DFT results

Experiment gives KMnF3 (Pnma) an ordered moment of 4.8 μB (for Mn, give or take 0.2, at 10 K, by neutron diffraction, on a powder).
Q: What does hybrid DFT (HSE06) give for KMnF3 in I4/mcm (-3% uniaxial strain along [001]) (remark: not the ground state)?
A: The largest spin moment on one atom is 4.648 μB.

As measured, unstrained Mn3N2 (I4/mmm) has an ordered moment of 3.4 μB (for Mn, 11 K, neutron powder diffraction).
Q: What does hybrid DFT (HSE06) give for manganese(II) nitride (Mn<sub>3</sub>N<sub>2</sub>) in I4/mmm (+2% biaxial strain in the (001) plane) (remark: not the ground state)?
A: The largest spin moment on one atom is 3.409 μB.

Task: estimate the hybrid DFT (HSE06) result for ScPtCo<sub>2</sub> in P4/mmm (spins up-down-up-down).
Answer: largest spin moment on one atom 1.770 μB

Task: estimate the vdW-DF-cx result for C4H8CuN2O4 in P21/c.
Answer: largest spin moment on one atom 0.571 μB